| Formula | Symmetry | Case | measured | Functional | Result |
|---|---|---|---|---|---|
| MgY2Ge2 | P4/mbm, No. 127 | +3% biaxial strain in the (100) plane, other dimensions held | - | PBEsol | density of states within about 0.2 eV of the Fermi level 0.315 states/eV per atom; energy relative to the unstrained cell 21.07 meV/atom; mean in-plane stress, positive in tension 4.918 GPa |
| InHF2 | P4/mmm, No. 123 | -2.4% biaxial strain in the (001) plane | - | PBEsol+D3(BJ) | mean electron effective mass 0.30 electron masses |
| spinel Zr3N4 | - | - | - | PBEsol | lowest optical phonon at the zone centre (negative if imaginary) 79.86 cm⁻¹; birefringence (extraordinary less ordinary index) 0.000 |
| 14H-SiC | - | -1.6% biaxial strain in the (0001) plane | - | PBEsol | strain normal to the (0001) plane 0.371 % |
| ordered Ga0.5Al0.5As0.5Sb0.5 | R3m, No. 160 | - | - | GW (G0W0@PBEsol) | calculated smallest direct gap 1.108 eV |
| LaFeO3 | R-3c, No. 167 | started as R-3c | LaFeO3 (Pnma): formation enthalpy -1351 kJ/mol (compiled experimental thermochemistry) | PBEsol | formation energy -2.5 eV per atom |
| ordered Ge0.8Si0.2 | Imma, No. 74 | +1.5% biaxial strain in the (001) plane | - | PBEsol | mean in-plane stress, positive in tension 1.906 GPa |
| GeSi5C6 | Cm, No. 8 | - | - | PBEsol | mean electron effective mass 0.29 electron masses |